Simulation summary

W3TiS5Te3 in P3m1, no. 156 by HSE06+D3(BJ) -> calculated E_gap 0.00 eV
α-Ga2O3 in R-3c, +3% biaxial strain in the (10-10) plane by hybrid DFT (HSE06) -> calculated E_gap 4.02 eV [experiment: unstrained Ga2O3 (α, corundum, R-3c): band gap 5.1 eV]
HgZnS2 in P3m1, no. 156, at the lattice parameters of ZnHgSe2 by hybrid DFT (HSE06) -> calculated E_gap 0.95 eV
Hf2TiS4Se2 in P-3m1, no. 164 by hybrid DFT (HSE06) -> calculated E_gap 0.69 eV
Sc2CS in R3m, no. 160, (0001) plane strained biaxially by +2%, remaining dimensions unchanged by hybrid DFT (HSE06) -> calculated E_gap 0.88 eV
ZrCaP2O8 in C2/m, no. 12, at the lattice parameters of SrZrP2O8 by RS-DDH -> calculated E_gap 7.19 eV
Pt3NiLa4Si4 in C2, no. 5 by r²SCAN+rVV10+SOC -> calculated E_gap 0.00 eV
In2CdSiO6 in R3, no. 146 by HLE16 -> calculated E_gap 2.47 eV
CdB2PbO6 in R-3, no. 148 by evGW0@r²SCAN -> calculated E_gap 2.97 eV
CsKPbF6 in P3m1 by DD-RSH-CAM -> calculated E_gap 9.15 eV
AlHg2AgSe2S2 in Cm, no. 8 by GW (G₀W₀@r²SCAN) -> calculated E_gap 0.90 eV
ScVO4 in P2/c, -0.8% uniaxial strain along [010] by r²SCANh -> calculated E_gap 3.06 eV [experiment: unstrained ScVO4 (I41/amd): optical gap 3.49 eV (77 K, lowest band of the luminescence excitation spectrum)]
Zr2TiCu in P4/mmm by WC -> calculated E_gap 0.00 eV
Zn2MgSSe2 in I-4m2, no. 119, (100) plane strained biaxially by +3%, remaining dimensions unchanged by DFT (PBEsol) -> calculated E_gap 1.47 eV
GePTe3 in R-3, +1.5% biaxial strain in the (0001) plane by vdW-DF3-opt2 -> calculated E_gap 0.00 eV
GaKGe in P63/mmc, no. 194, at the lattice parameters of KGaSi by hybrid DFT (HSE06) -> calculated E_gap 0.63 eV